[optB88-vdW] rock-salt ZrN (space group Fm-3m): volume = 12.1 Å³ per atom [lab value: volume 11.99 Å³/atom (diffraction)]
[PBE] NaCl-type LaS: volume = 25.7 Å³ per atom [lab value: volume 24.24 Å³/atom (diffraction)]
[MACE-MPA-0 (machine-learned potential)] Ta₂MoN₃ (space group P6̄): volume = 11.0 Å³ per atom
[rev-vdW-DF2] MgO, +0.8% uniaxial strain along [001]: volume = 9.5 Å³ per atom [lab value: unstrained MgO (Fm-3m): volume 9.28 Å³/atom (77 K, diffraction)]
[PBEsol] rock-salt TaC (space group Fm-3m), at 2.5 GPa: volume = 10.9 Å³ per atom [lab value: TaC (Fm-3m) at ambient pressure: volume 11.04 Å³/atom (diffraction)]
[PBEsol] ordered AlP₀.₇₅Sb₀.₂₅ (space group R3m): volume = 22.4 Å³ per atom
[PBEsol] rhombohedral Al4C3 (space group R-3m), -0.8% biaxial strain in the (0001) plane: volume = 11.3 Å³ per atom [lab value: unstrained Al4C3 (R-3m): volume 11.42 Å³/atom (diffraction)]
[PBEsol] Ag (space group Fm-3m): volume = 16.7 Å³ per atom [lab value: volume 16.87 Å³/atom (diffraction)]